wurtzite CdTe (P63mc), +0.5% uniaxial strain along [1-100]
functional: GGA-PBEsol
m$_{e}$*: 0.06 m0
experiment: unstrained CdTe (F-43m): electron mass = 0.098 m_e (polaron mass, cyclotron resonance)

1T-HfSe$_{2}$
functional: HSE
computed lowest direct bandgap: 2.222 eV
experiment: smallest direct gap = 2.02 eV (1T, reflectivity)